Relaxed structures from a DFT study of Cr on Zr's site in ZrSiO4 (I41/amd)

They can include metastable forms and reference structures, such as a clean host or a free molecule. Learned potentials proposed many of the starting structures, and made any amorphous part.

A periodic cell (CrO168Si42Zr41, charge -1, atomic moments summing to 2.7 μB), relaxed in r2SCAN:
252
Lattice="-13.2452 0 5.988 -6.6226 -13.2452 0 3.3113 3.3113 14.9701" pbc="T T T"
O -4.595 -8.277 0.365
Si -3.311 -4.965 0.747
O -6.622 -12.757 1.183
O -6.629 -10.29 1.179
O -9.934 -12.81 1.822
O -3.306 -6.178 1.826
O -3.311 -3.745 1.822
Si -6.625 -11.522 2.238
Si -6.623 -5.033 2.239
Zr -3.311 -1.655 2.245
O -7.836 -8.279 2.715
O -5.417 -8.277 2.712
O -5.402 -1.668 2.669
O -1.219 -1.639 2.669
O -12.029 -11.596 3.317
O -7.841 -11.557 3.325
O -7.839 -4.997 3.326
O -5.406 -4.999 3.325
Zr -9.932 -11.585 3.74
Zr -9.929 -4.97 3.743
Zr -3.314 -4.971 3.741
Si -6.623 -1.662 3.739
Si -6.624 -8.278 3.799
O -9.935 -9.497 4.168
O -9.935 -7.057 4.168
O -3.321 -7.057 4.168
O -9.934 -2.876 4.17
O -3.309 -2.875 4.167
O -3.312 -0.435 4.168
O -13.251 -9.493 4.811
O -13.25 -7.054 4.812
O -6.622 -2.878 4.815
O -6.623 -0.439 4.81
O 0.001 -0.432 4.816
O -6.626 -9.498 4.854
O -6.627 -7.058 4.853
Zr -13.25 -11.587 5.232
Zr -6.624 -11.592 5.243
Si -9.944 -8.277 5.24
Zr -13.248 -4.951 5.239
Zr -6.621 -4.963 5.244
Si -9.932 -1.653 5.238
Si -3.31 -1.655 5.239
O -17.772 -11.592 5.658
O -15.335 -11.589 5.664
O -11.157 -11.585 5.662
O -8.716 -11.59 5.667
O -11.154 -4.964 5.666
O -8.714 -4.964 5.669
O -4.528 -4.963 5.669
O -2.088 -4.968 5.664
O -15.38 -8.276 6.301
O -11.167 -8.275 6.311
O -8.725 -8.277 6.318
O -4.534 -8.278 6.318
O -8.712 -1.654 6.311
O -4.53 -1.656 6.311
O -2.089 -1.655 6.31
O -11.15 -1.648 6.312
Si -16.558 -11.589 6.733
Si -9.938 -11.588 6.735
Zr -13.275 -8.269 6.726
Si -9.935 -4.964 6.739
Si -3.306 -4.967 6.74
Zr -6.621 -1.654 6.736
Zr -13.245 -1.61 6.732
Zr -6.629 -8.276 6.765
O -13.252 -10.364 7.156
O -6.627 -10.374 7.173
O -13.249 -6.174 7.158
O -6.626 -6.182 7.171
O -13.242 -3.727 7.161
O -6.625 -3.743 7.162
O -6.623 0.44 7.158
O 0.001 0.432 7.164
O -16.553 -10.375 7.811
O -9.938 -10.369 7.809
O -9.936 -6.184 7.812
O -3.308 -6.188 7.809
O -9.934 -3.744 7.81
O -3.305 -3.745 7.809
O -9.935 0.437 7.808
O -3.315 0.436 7.804
Si -13.249 -11.583 8.23
Zr -16.584 -8.277 8.204
Zr -9.948 -8.277 8.233
Zr -3.312 -8.277 8.235
Si -13.244 -4.95 8.23
Si -6.623 -4.96 8.239
Zr -9.934 -1.651 8.233
Zr -3.309 -1.658 8.236
Si -0.002 1.65 8.24
O -14.479 -8.275 8.645
O -12.039 -8.274 8.652
O -7.851 -8.276 8.665
O -5.41 -8.279 8.665
O -7.843 -1.654 8.656
O -5.405 -1.654 8.656
O -1.213 -1.657 8.656
O -12.024 -1.638 8.657
O -18.653 -11.555 9.312
O -14.467 -11.586 9.303
O -12.029 -11.584 9.302
O -14.462 -4.958 9.306
O -12.023 -4.96 9.305
O -7.842 -4.961 9.31
O -5.4 -4.962 9.302
O -1.223 1.649 9.309
O 1.219 1.651 9.309
Zr -16.563 -11.583 9.727
Si -13.261 -8.276 9.721
Si -6.631 -8.279 9.739
Zr -9.925 -4.966 9.735
Zr -3.304 -4.967 9.742
Si -6.624 -1.654 9.731
Si 0.006 -1.657 9.731
Si -13.244 -1.647 9.727
Zr -3.313 1.653 9.732
O -3.311 -7.071 10.149
O -3.308 -2.863 10.149
O -3.312 -0.432 10.139
O -16.567 -9.497 10.155
O -9.94 -9.499 10.154
O -9.937 -7.06 10.157
O -9.932 -2.873 10.155
O -9.932 -0.433 10.157
O -13.254 -9.496 10.796
O -6.637 -9.504 10.802
O -13.253 -7.057 10.796
O -6.63 -7.059 10.808
O -13.242 -2.87 10.797
O -6.625 -2.873 10.804
O -6.632 -0.431 10.796
O 0.013 -0.434 10.798
Si -16.563 -8.277 11.226
Si -9.934 -8.281 11.229
Si -3.312 -8.291 11.224
Zr -13.241 -4.966 11.224
Zr -6.595 -4.965 11.24
Si -9.929 -1.654 11.229
Si -3.309 -1.644 11.225
Zr -6.624 1.654 11.225
Zr -0.001 1.653 11.234
O -15.339 -11.587 11.649
O -4.522 -4.966 11.618
O -2.089 -4.967 11.616
O -17.779 -11.596 11.655
O -11.143 -4.969 11.655
O -8.702 -4.969 11.656
O -4.533 1.645 11.654
O -2.096 1.644 11.654
O 2.093 1.667 11.655
O -15.34 -8.278 12.297
O -11.155 -8.283 12.298
O -8.714 -8.283 12.301
O -4.544 -8.322 12.276
O -11.15 -1.657 12.3
O -8.71 -1.658 12.301
O -4.542 -1.614 12.277
O -2.077 -1.613 12.276
Zr -13.248 -8.278 12.72
Zr -6.611 -8.274 12.73
Si -9.92 -4.973 12.727
Si -3.305 -4.967 12.724
Zr -13.242 -1.658 12.725
Zr -6.608 -1.662 12.727
Zr -0.01 -1.663 12.726
Si -3.313 1.631 12.732
Si -9.934 1.653 12.724
O -13.244 -10.37 13.148
O -13.234 -6.187 13.143
O -13.232 -3.749 13.144
O -6.632 0.437 13.145
O 0.008 0.436 13.15
O -6.632 -10.371 13.15
O -6.578 -6.184 13.159
O -6.578 -3.751 13.158
O -3.308 -6.266 13.649
O -3.307 -3.669 13.651
O -16.558 -10.372 13.794
O -9.936 -10.386 13.798
O -9.92 -6.193 13.799
O -9.92 -3.752 13.8
O -9.931 0.433 13.797
O -3.312 0.418 13.809
Zr -9.931 -8.295 14.222
Zr -3.311 -8.195 14.216
Si -13.229 -4.969 14.22
Si -6.53 -4.967 14.247
Zr -9.927 -1.659 14.222
Zr -3.309 -1.739 14.217
Si -6.624 1.653 14.22
Si 0 1.655 14.222
O -14.461 -8.278 14.642
O -12.024 -8.279 14.641
O -7.844 -8.281 14.648
O -5.408 -8.282 14.643
O -12.02 -1.659 14.644
O -7.842 -1.657 14.649
O -5.407 -1.651 14.642
O -1.214 -1.653 14.643
O -14.453 -4.967 15.283
O -12.009 -4.97 15.29
O -7.796 -4.968 15.289
O -5.334 -4.966 15.339
O -5.406 1.647 15.293
O -1.219 1.649 15.296
O -7.844 1.654 15.293
O 1.218 1.662 15.296
Si -13.241 -8.279 15.716
Si -6.622 -8.279 15.718
Zr -9.912 -4.975 15.715
Si -6.619 -1.654 15.718
Zr -3.313 1.611 15.714
Zr -9.935 1.656 15.721
O -16.556 -9.504 16.126
O -9.936 -9.516 16.142
O -9.931 -7.07 16.14
Cr -3.326 -4.966 16.089
O -9.928 -2.878 16.144
O -9.934 -0.438 16.145
O -3.316 -2.953 16.151
O -3.311 -0.487 16.153
O -13.235 -9.502 16.783
O -13.238 -7.061 16.788
O -6.629 -7.065 16.796
O -13.236 -2.876 16.79
O -6.625 -2.868 16.797
O -6.622 -0.435 16.793
Si -9.936 -8.293 17.211
Zr -13.258 -4.968 17.221
Zr -6.606 -4.966 17.193
Si -9.934 -1.657 17.218
Zr -6.624 1.656 17.216
O -11.153 -4.968 17.636
O -8.712 -4.967 17.633
O -4.531 1.639 17.637
O -8.715 1.665 17.643
O -15.324 -8.322 18.263
O -11.156 -8.282 18.286
O -11.154 -1.655 18.289
O -8.715 -1.652 18.291
Zr -13.258 -8.271 18.712
Si -9.935 -4.962 18.706
Si -9.934 1.68 18.721
O -13.284 -6.183 19.141
O -13.284 -3.75 19.141
O -6.614 2.874 19.133
O -9.934 0.451 19.787
O -9.933 2.893 19.798
Si -13.335 -4.966 20.23
O -12.022 -1.653 20.636

A periodic cell (CrO168Si42Zr41, charge +1, atomic moments summing to 0.9 μB), relaxed in r2SCAN:
252
Lattice="-13.2452 0 5.988 -6.6226 -13.2452 0 3.3113 3.3113 14.9701" pbc="T T T"
O -4.661 -8.278 0.332
Si -3.31 -4.967 0.748
O -6.623 -12.708 1.163
O -6.623 -10.237 1.164
O -9.94 -12.806 1.824
O -3.312 -6.189 1.817
O -3.305 -3.749 1.823
Si -6.623 -11.485 2.241
Si -6.621 -5.072 2.241
Zr -3.311 -1.655 2.245
O -7.792 -8.278 2.555
O -5.461 -8.278 2.554
O -5.407 -1.68 2.664
O -1.215 -1.632 2.665
O -12.026 -11.586 3.32
O -7.844 -11.54 3.308
O -5.403 -11.538 3.309
O -7.841 -5.018 3.309
O -5.401 -5.016 3.309
Zr -9.933 -11.591 3.74
Si -6.626 -8.278 3.704
Zr -9.931 -4.964 3.741
Zr -3.309 -4.964 3.74
Si -6.623 -1.67 3.741
O -3.348 -7.066 4.15
O -9.905 -9.488 4.152
O -9.906 -7.068 4.151
O -9.932 -2.876 4.17
O -3.309 -2.875 4.165
O -3.312 -0.436 4.165
O -13.264 -9.495 4.817
O -6.626 -9.49 4.774
O -13.263 -7.062 4.816
O -6.626 -7.065 4.773
O -6.623 -2.889 4.813
O -6.622 -0.446 4.809
O 0.002 -0.421 4.812
Zr -13.246 -11.595 5.238
Zr -6.623 -11.587 5.234
Si -9.933 -8.278 5.238
Zr -13.245 -4.959 5.242
Zr -6.619 -4.968 5.236
Si -9.934 -1.654 5.24
Si -3.31 -1.656 5.239
O -17.78 -11.586 5.668
O -15.339 -11.592 5.66
O -11.152 -11.582 5.661
O -8.713 -11.59 5.66
O -11.15 -4.975 5.661
O -8.709 -4.969 5.661
O -4.529 -4.966 5.659
O -2.09 -4.974 5.658
O -15.434 -8.276 6.322
O -11.163 -8.277 6.298
O -8.715 -8.277 6.311
O -4.544 -8.277 6.308
O -8.714 -1.656 6.313
O -4.531 -1.658 6.311
O -2.09 -1.654 6.311
O -11.155 -1.644 6.312
Si -16.556 -11.589 6.736
Si -9.933 -11.589 6.736
Zr -13.264 -8.274 6.725
Zr -6.627 -8.277 6.733
Si -9.93 -4.969 6.734
Si -3.309 -4.968 6.732
Zr -6.62 -1.658 6.74
Zr -13.244 -1.634 6.747
O -6.625 -10.365 7.149
O -13.255 -10.364 7.158
O -13.252 -6.18 7.158
O -6.616 -6.189 7.152
O -6.615 -3.75 7.163
O -13.241 -3.733 7.164
O -6.62 0.439 7.158
O 0 0.44 7.161
O -16.558 -10.364 7.803
O -9.933 -10.368 7.807
O -9.931 -6.188 7.808
O -3.31 -6.186 7.808
O -3.306 -3.751 7.809
O -9.933 -3.747 7.806
O -9.931 0.44 7.812
O -3.311 0.436 7.81
Si -13.246 -11.586 8.232
Si -6.624 -11.584 8.23
Zr -16.557 -8.277 8.226
Zr -9.939 -8.279 8.235
Zr -3.315 -8.276 8.233
Si -13.243 -4.959 8.232
Si -6.615 -4.971 8.234
Zr -9.93 -1.655 8.234
Zr -3.31 -1.657 8.231
O -14.472 -8.273 8.649
O -12.034 -8.273 8.643
O -7.842 -8.277 8.657
O -5.407 -8.274 8.657
O -7.839 -1.654 8.661
O -5.399 -1.658 8.66
O -1.219 -1.658 8.659
O -12.028 -1.631 8.652
O -14.467 -11.586 9.304
O -12.026 -11.586 9.304
O -14.463 -4.965 9.305
O -12.023 -4.963 9.307
O -7.837 -4.973 9.303
O -5.397 -4.973 9.314
O -1.221 1.664 9.304
O 1.219 1.662 9.304
Zr -16.558 -11.591 9.728
Si -13.248 -8.274 9.724
Si -6.624 -8.275 9.733
Zr -9.929 -4.968 9.727
Zr -3.306 -4.968 9.732
Si -6.619 -1.657 9.734
Si 0 -1.657 9.733
Si -13.243 -1.642 9.73
Zr -3.312 1.654 9.733
O -16.593 -9.487 10.138
O -9.941 -9.498 10.155
O -9.938 -7.059 10.154
O -3.312 -7.048 10.157
O -9.936 -2.876 10.152
O -3.31 -2.886 10.157
O -9.938 -0.435 10.157
O -3.311 -0.444 10.166
O -13.248 -9.494 10.797
O -6.618 -9.493 10.808
O -13.247 -7.054 10.797
O -6.625 -7.055 10.808
O -13.243 -2.866 10.798
O -6.621 -2.879 10.806
O -6.614 -0.438 10.807
O -0.007 -0.438 10.807
Zr -13.245 -11.587 11.226
Si -16.572 -8.277 11.224
Si -9.938 -8.279 11.228
Si -3.313 -8.265 11.231
Zr -13.24 -4.963 11.229
Zr -6.619 -4.968 11.232
Si -9.935 -1.657 11.227
Si -3.311 -1.669 11.23
Zr -0.001 1.658 11.226
O -17.779 -11.586 11.649
O -15.34 -11.579 11.649
O -11.143 -4.967 11.657
O -8.7 -4.967 11.653
O -4.522 -4.967 11.693
O -2.095 -4.967 11.693
O -4.531 1.651 11.656
O -2.092 1.652 11.656
O 2.09 1.66 11.657
O -15.346 -8.276 12.287
O -11.156 -8.277 12.304
O -8.716 -8.279 12.3
O -4.523 -8.242 12.317
O -11.153 -1.659 12.303
O -8.713 -1.66 12.298
O -4.521 -1.692 12.316
O -2.1 -1.692 12.316
Si -16.559 -11.585 12.724
Zr -13.249 -8.275 12.72
Zr -6.627 -8.277 12.727
Si -9.919 -4.968 12.725
Zr -13.245 -1.653 12.727
Zr -6.625 -1.656 12.727
Zr 0.003 -1.656 12.728
Si -3.311 1.651 12.729
Si -3.309 -4.967 12.762
O -13.245 -10.368 13.149
O -13.245 -6.184 13.15
O -13.245 -3.746 13.15
O -6.622 0.436 13.149
O -6.621 -10.368 13.151
O -6.574 -6.186 13.159
O -6.574 -3.747 13.159
O -0.002 0.435 13.151
O -16.561 -10.365 13.798
O -9.934 -10.38 13.807
O -9.909 -6.185 13.803
O -9.909 -3.752 13.804
O -9.933 0.439 13.796
O -3.311 0.427 13.804
O -3.311 -6.131 13.913
O -3.311 -3.803 13.913
Zr -9.935 -8.286 14.222
Zr -3.312 -8.277 14.23
Si -13.238 -4.966 14.224
Si -6.52 -4.967 14.227
Zr -9.932 -1.653 14.22
Zr -3.31 -1.657 14.23
Si -6.622 1.657 14.222
Si 0 1.656 14.223
O -14.468 -8.273 14.643
O -12.027 -8.276 14.648
O -7.841 -8.281 14.643
O -12.025 -1.656 14.649
O -7.839 -1.654 14.643
O -5.4 -8.274 14.652
O -5.399 -1.658 14.651
O -1.222 -1.659 14.652
O -14.457 -4.966 15.306
O -12.011 -4.967 15.291
O -7.743 -4.968 15.307
O -5.272 -4.967 15.303
O -5.401 1.648 15.295
O -1.221 1.647 15.296
O -7.842 1.658 15.295
O 1.221 1.667 15.296
Si -13.249 -8.275 15.718
Si -6.624 -8.277 15.719
Zr -9.916 -4.971 15.706
Cr -3.312 -4.967 15.717
Si -6.622 -1.656 15.719
Zr -3.312 1.635 15.728
Zr -9.936 1.659 15.721
O -9.933 -9.51 16.146
O -9.925 -7.063 16.141
O -3.31 -3.008 16.135
O -9.923 -2.88 16.143
O -3.311 -0.536 16.134
O -9.932 -0.437 16.144
O -16.558 -9.489 16.154
O -13.254 -9.494 16.793
O -13.247 -7.056 16.793
O -6.622 -7.055 16.788
O -13.243 -2.877 16.795
O -6.62 -2.88 16.787
O -6.626 -0.44 16.796
Si -9.933 -8.284 17.214
Zr -13.241 -4.967 17.22
Zr -6.627 -4.967 17.209
Si -9.931 -1.659 17.215
Zr -6.627 1.656 17.215
O -11.157 -4.969 17.633
O -8.717 -4.969 17.637
O -4.529 1.632 17.634
O -8.716 1.661 17.646
O -11.154 -8.278 18.286
O -15.347 -8.242 18.305
O -11.152 -1.658 18.288
O -8.714 -1.661 18.291
Zr -13.244 -8.277 18.714
Si -9.943 -4.968 18.709
Si -9.936 1.661 18.718
O -13.29 -6.186 19.146
O -13.291 -3.747 19.145
O -6.622 2.877 19.136
O -9.935 0.446 19.795
O -9.936 2.884 19.794
Si -13.347 -4.966 20.214
O -12.026 -1.653 20.631

A periodic cell (CrO64Si16Zr15, atomic moments summing to 1.8 μB), relaxed in r2SCAN with forces of up to 0.11 eV/Å left:
96
Lattice="6.6226 -6.6226 5.988 6.6226 6.6226 5.988 -6.6226 -6.6226 5.988" pbc="T T T"
O -1.225 -1.659 2.677
O 1.225 -1.659 2.677
Si 0 -1.66 3.741
Zr 3.316 1.65 3.752
O 3.379 -2.878 4.194
O 3.379 -0.441 4.195
O -0.001 -2.872 4.825
O 0 -0.448 4.826
Zr 0.001 -4.966 5.241
Si 3.438 -1.66 5.273
O -4.527 -4.988 5.667
O -2.089 -4.968 5.673
O 2.089 -4.969 5.673
O 4.527 -4.988 5.667
O 2.09 1.651 5.673
O 4.527 1.669 5.667
O 2.184 -1.661 6.325
O 4.672 -1.659 6.366
Si -3.313 -4.975 6.744
Si 3.313 -4.975 6.744
Zr 0.001 -1.659 6.729
Si 3.313 1.656 6.744
Zr 6.622 4.963 6.729
Cr 6.625 -1.661 6.964
O 0 -6.181 7.164
O 6.623 -6.145 7.163
O 0 -3.738 7.155
O 6.623 -3.669 7.163
O 6.625 0.348 7.162
O 6.623 2.825 7.164
O -3.311 -6.193 7.821
O 3.31 -6.193 7.821
O -3.324 -3.751 7.812
O 3.324 -3.751 7.812
O 3.322 0.432 7.811
O 3.312 2.874 7.822
Si 0 -4.957 8.234
Si 6.623 -4.913 8.227
Zr 3.308 -1.66 8.232
Si 6.623 1.592 8.227
Zr -3.294 -8.282 8.251
Zr 3.295 -8.282 8.251
O -1.217 -1.659 8.648
O 1.218 -1.659 8.648
O 5.457 -1.659 8.618
O 7.789 -1.66 8.618
O -1.212 -8.283 8.661
O 1.213 -8.283 8.661
O -1.227 -4.944 9.296
O 1.226 -4.944 9.296
O 5.404 -4.947 9.31
O 7.841 -4.947 9.31
O 5.405 1.626 9.31
O 7.841 1.628 9.31
Zr 3.307 -4.972 9.738
Si 0 -1.659 9.735
Zr 3.307 1.654 9.739
Zr 9.938 1.654 9.74
Si 0 -8.281 9.765
Si 6.623 -1.66 9.762
O 3.244 -9.5 10.183
O 3.244 -7.064 10.183
O 3.341 -2.871 10.15
O 9.907 -2.872 10.15
O 3.34 -0.447 10.151
O 9.906 -0.447 10.151
O -0.001 -9.538 10.766
O 0 -7.02 10.76
O -0.001 -2.879 10.808
O 6.622 -2.882 10.809
O 0.001 -0.439 10.808
O 6.624 -0.438 10.81
Zr -0.001 -11.553 11.23
Zr -0.001 -5.011 11.229
Zr 6.623 -4.976 11.229
Si 3.317 -1.659 11.235
Si 9.929 -1.659 11.235
Si 3.185 -8.282 11.261
O 2.096 -4.952 11.654
O 4.533 -4.973 11.661
O 4.438 -8.282 12.314
O 2.094 -1.66 12.301
O 4.535 -1.659 12.309
O 8.711 -1.661 12.309
O 11.151 -1.659 12.301
O 1.949 -8.282 12.353
Si 3.309 -4.967 12.732
Zr 6.624 -1.659 12.765
O 6.623 -6.203 13.144
O 6.623 -3.76 13.152
O 3.297 -6.191 13.799
O 3.312 -3.749 13.81
Zr 3.316 -8.282 14.222
Si 6.623 -4.983 14.222
O 5.397 -4.996 15.285
O 7.848 -4.994 15.285

A periodic cell (CrO64Si16Zr15, charge +2), relaxed in HSE06 with forces of up to 0.22 eV/Å left:
96
Lattice="6.6226 -6.6226 5.988 6.6226 6.6226 5.988 -6.6226 -6.6226 5.988" pbc="T T T"
O -1.211 -1.657 2.654
O 1.212 -1.656 2.656
Si 0 -1.657 3.74
Zr 3.31 1.653 3.744
O 3.379 -2.873 4.176
O 3.378 -0.441 4.175
O 0.001 -2.866 4.829
O 0 -0.447 4.828
Zr -0.001 -4.979 5.233
Si 3.441 -1.656 5.24
O -4.541 -4.954 5.665
O -2.1 -4.965 5.652
O 2.102 -4.964 5.651
O 4.54 -4.954 5.664
O 4.543 1.639 5.664
O 2.1 1.651 5.651
O 2.241 -1.657 6.339
O 4.761 -1.657 6.302
Si -3.316 -4.964 6.736
Si 3.316 -4.963 6.736
Zr -0.001 -1.654 6.721
Cr 6.624 -1.653 6.735
Si 3.316 1.649 6.734
Zr 6.624 4.967 6.755
O 0.001 -6.183 7.14
O 6.623 -6.04 7.133
O 6.623 2.724 7.133
O 0.001 -3.741 7.154
O 6.622 -3.523 7.167
O 6.623 0.206 7.171
O -3.315 -6.178 7.82
O 3.315 -6.178 7.82
O -3.327 -3.739 7.808
O 3.327 -3.738 7.808
O 3.327 0.425 7.806
O 3.315 2.864 7.818
Zr -3.299 -8.281 8.235
Zr 3.3 -8.281 8.24
Si 0.001 -4.968 8.22
Si 6.623 -4.839 8.231
Si 6.623 1.527 8.233
Zr 3.283 -1.656 8.261
O 5.467 -1.658 8.528
O 7.779 -1.658 8.528
O -1.209 -1.657 8.642
O 1.21 -1.657 8.642
O -1.205 -8.277 8.69
O 1.206 -8.277 8.689
O -1.207 -4.982 9.312
O 1.208 -4.981 9.313
O 5.408 -4.901 9.297
O 7.838 -4.902 9.297
O 5.406 1.588 9.295
O 7.84 1.588 9.297
Zr 3.314 -4.97 9.732
Si 0 -1.655 9.73
Si 6.623 -1.657 9.694
Zr 3.312 1.657 9.73
Zr 9.934 1.657 9.724
Si 0.001 -8.279 9.766
O 3.325 -2.864 10.146
O 9.92 -2.864 10.146
O 3.326 -0.45 10.147
O 9.92 -0.449 10.147
O 3.245 -9.497 10.164
O 3.245 -7.062 10.163
O 0 -2.864 10.819
O 6.623 -2.862 10.77
O 6.624 -0.452 10.771
O 0 -0.448 10.82
O 0 -9.434 10.93
O 0 -7.123 10.932
Zr 0.001 -11.617 11.198
Si 3.183 -8.279 11.226
Zr 6.621 -4.957 11.228
Zr 0.001 -4.938 11.198
Si 3.313 -1.657 11.239
Si 9.934 -1.657 11.239
O 4.521 -4.972 11.64
O 2.081 -4.984 11.653
O 1.863 -8.28 12.289
O 4.381 -8.28 12.326
O 2.085 -1.656 12.304
O 4.529 -1.656 12.318
O 8.719 -1.656 12.319
O 11.16 -1.656 12.305
Si 3.307 -4.973 12.724
Zr 6.622 -1.659 12.725
O 6.623 -6.195 13.144
O 6.624 -3.75 13.13
O 3.295 -6.2 13.794
O 3.307 -3.757 13.807
Zr 3.34 -8.278 14.248
Si 6.622 -4.967 14.208
O 5.416 -4.953 15.302
O 7.83 -4.954 15.301

A periodic cell (CrO64Si16Zr15, charge +2), relaxed in HSE06 with forces of up to 0.14 eV/Å left:
96
Lattice="6.6226 -6.6226 5.988 6.6226 6.6226 5.988 -6.6226 -6.6226 5.988" pbc="T T T"
O -1.214 -1.658 2.66
O 1.214 -1.658 2.66
Si 0 -1.656 3.741
Zr 3.312 1.654 3.741
O 3.353 -2.874 4.174
O 3.352 -0.44 4.172
O 0 -2.87 4.823
O -0.001 -0.442 4.822
Zr -0.001 -4.972 5.232
Si 3.401 -1.656 5.247
O -4.527 -4.976 5.663
O -2.093 -4.97 5.654
O 2.093 -4.97 5.655
O 4.529 -4.977 5.663
O 2.094 1.657 5.655
O 4.528 1.662 5.662
O 2.174 -1.656 6.324
O 4.644 -1.655 6.329
Si -3.307 -4.971 6.736
Si 3.308 -4.971 6.736
Zr 0 -1.657 6.728
Cr 6.625 -1.653 6.728
Si 3.308 1.658 6.736
Zr 6.623 4.965 6.743
O 0.001 -6.191 7.147
O 6.623 -6.103 7.149
O 6.623 -3.633 7.143
O 6.624 0.314 7.145
O 6.623 2.788 7.147
O 0 -3.749 7.164
O -3.308 -6.186 7.816
O 3.309 -6.187 7.816
O -3.302 -3.751 7.81
O 3.302 -3.751 7.809
O 3.303 0.438 7.809
O 3.309 2.873 7.817
Zr -3.307 -8.279 8.239
Zr 3.307 -8.28 8.239
Si 0 -4.976 8.23
Si 6.623 -4.875 8.225
Zr 3.294 -1.656 8.223
Si 6.623 1.562 8.225
O 5.464 -1.655 8.533
O 7.781 -1.655 8.53
O -1.211 -1.656 8.645
O 1.212 -1.656 8.645
O -1.207 -8.278 8.697
O 1.207 -8.277 8.695
O -1.206 -5 9.322
O 1.207 -4.999 9.322
O 5.406 -4.926 9.298
O 7.84 -4.927 9.299
O 5.407 1.612 9.298
O 7.839 1.613 9.299
Zr 3.311 -4.968 9.73
Si 0.001 -1.656 9.73
Si 6.624 -1.656 9.691
Zr 3.311 1.655 9.729
Zr 9.934 1.654 9.729
Si 0.001 -8.278 9.771
O 3.343 -2.863 10.137
O 9.902 -2.862 10.137
O 9.903 -0.45 10.138
O 3.342 -0.45 10.137
O 3.271 -9.495 10.162
O 3.271 -7.063 10.16
O 0 -2.869 10.815
O 6.624 -2.864 10.764
O 6.624 -0.451 10.766
O 0 -0.444 10.816
O 0.001 -9.438 10.928
O 0.002 -7.123 10.934
Zr 0.001 -11.605 11.236
Si 3.222 -8.278 11.235
Zr 0 -4.952 11.235
Zr 6.623 -4.965 11.221
Si 3.321 -1.656 11.23
Si 9.926 -1.656 11.23
O 2.095 -4.96 11.65
O 4.53 -4.965 11.642
O 1.976 -8.278 12.315
O 4.448 -8.278 12.313
O 2.093 -1.657 12.295
O 4.535 -1.657 12.313
O 8.711 -1.656 12.313
O 11.153 -1.657 12.296
Si 3.315 -4.965 12.724
Zr 6.623 -1.657 12.726
O 6.623 -3.744 13.134
O 6.623 -6.187 13.152
O 3.32 -6.185 13.798
O 3.314 -3.75 13.805
Zr 3.329 -8.279 14.211
Si 6.623 -4.959 14.218
O 5.416 -4.937 15.31
O 7.83 -4.938 15.31

A periodic cell (CrO64Si16Zr15, charge +1, net moment 1 μB), relaxed in HSE06:
96
Lattice="6.6226 -6.6226 5.988 6.6226 6.6226 5.988 -6.6226 -6.6226 5.988" pbc="T T T"
O -1.211 -1.654 2.658
O 1.212 -1.654 2.658
Si 0 -1.654 3.743
Zr 3.309 1.654 3.742
O 3.347 -2.869 4.173
O 3.347 -0.439 4.173
O 0 -2.865 4.827
O 0 -0.442 4.827
Zr 0 -4.966 5.228
Si 3.402 -1.654 5.25
O -4.526 -4.972 5.661
O -2.092 -4.967 5.656
O 2.092 -4.967 5.656
O 4.526 -4.972 5.661
O 2.092 1.659 5.656
O 4.526 1.664 5.661
O 2.176 -1.654 6.329
O 4.646 -1.655 6.329
Si -3.307 -4.969 6.736
Si 3.308 -4.969 6.736
Zr 0 -1.654 6.729
Cr 6.623 -1.654 6.737
Si 3.308 1.661 6.736
Zr 6.623 4.969 6.745
O 0 -6.188 7.146
O 6.623 -6.1 7.144
O 6.623 -3.629 7.145
O 6.623 0.322 7.147
O 6.623 2.792 7.144
O 0 -3.747 7.166
O -3.31 -6.185 7.817
O 3.31 -6.185 7.817
O -3.305 -3.751 7.812
O 3.305 -3.751 7.812
O 3.305 0.443 7.812
O 3.309 2.877 7.817
Zr -3.31 -8.277 8.244
Zr 3.31 -8.277 8.245
Si 0 -4.975 8.232
Si 6.623 -4.874 8.223
Zr 3.298 -1.654 8.222
Si 6.623 1.567 8.225
O 5.466 -1.655 8.538
O 7.778 -1.655 8.536
O -1.212 -1.654 8.646
O 1.212 -1.654 8.646
O -1.21 -8.277 8.693
O 1.21 -8.277 8.693
O -1.206 -4.997 9.324
O 1.207 -4.997 9.324
O 5.408 -4.929 9.3
O 7.838 -4.929 9.3
O 5.407 1.622 9.3
O 7.838 1.623 9.301
Zr 3.314 -4.968 9.732
Si 0 -1.654 9.731
Si 6.623 -1.654 9.697
Zr 3.314 1.66 9.73
Zr 9.932 1.66 9.73
Si 0 -8.277 9.764
O 3.342 -2.861 10.137
O 9.903 -2.861 10.137
O 3.343 -0.447 10.137
O 9.902 -0.447 10.137
O 3.276 -9.492 10.161
O 3.276 -7.062 10.161
O 0 -2.867 10.816
O 6.623 -2.863 10.769
O 0 -0.442 10.816
O 6.623 -0.445 10.768
O 0 -9.432 10.925
O 0 -7.122 10.925
Zr 0 -11.601 11.24
Si 3.221 -8.277 11.237
Zr 0 -4.954 11.241
Zr 6.623 -4.964 11.217
Si 3.321 -1.654 11.229
Si 9.925 -1.654 11.228
O 2.097 -4.959 11.649
O 4.531 -4.964 11.644
O 1.976 -8.277 12.316
O 4.446 -8.277 12.317
O 2.094 -1.654 12.295
O 4.534 -1.654 12.314
O 8.712 -1.654 12.314
O 11.152 -1.654 12.295
Si 3.315 -4.962 12.725
Zr 6.623 -1.654 12.725
O 6.623 -3.743 13.135
O 6.623 -6.183 13.154
O 3.318 -6.18 13.8
O 3.314 -3.746 13.805
Zr 3.324 -8.277 14.209
Si 6.623 -4.956 14.221
O 5.416 -4.934 15.312
O 7.83 -4.934 15.312
